DFT results

cubic HfOS in P2₁3, no. 198 by r²SCAN -> volume per atom 15.3 Å^3/atom
NiAs-type CrSb by r²SCAN -> E_form -0.15 eV atom⁻¹; vs measured: formation enthalpy -5.999 kJ/mol (powder, 298 K, high-temperature direct synthesis calorimetry)
MnSiF6 in R-3 by PBEsol+DMFT at 600 K, paramagnetic -> maximum DMFT instantaneous local moment √⟨m_z²⟩ 4.94 μB, largest long-lived local moment of the paramagnet along a single axis from dynamical mean-field theory 4.93 μB
cubic Y₁₂Co₆Ga in Im-3, no. 204 by r²SCAN -> maximum atomic magnetic moment μ_max 1.02 μB, saturation magnetic polarisation Js 0.03 T, absolute DOS spin polarization at EF 43 %, energy of the lowest non-ferromagnetic order relative to the ferromagnetic state 14 meV per magnetic atom
monoclinic BeSiAsP in Cc, no. 9 by r2SCAN+rVV10 -> net magnetic moment μ 0.00 μB/atom
orthorhombic Rb₂CrF₅ in Pnma, no. 62 by HSE -> calculated VBM–CBM gap 5.79 eV
monoclinic AcBi₃S₆ in P2₁/m, no. 11 by r2SCAN+rVV10 -> ρ 6.53 g/cm3, decomposition energy ΔEd (compound minus competing phases) -6 meV atom⁻¹, cohesive energy 3.98 eV atom⁻¹
tetragonal Hf₄Ni₃P₈ in P-4m2, no. 115 by r²SCAN -> bulk modulus B 162 GPa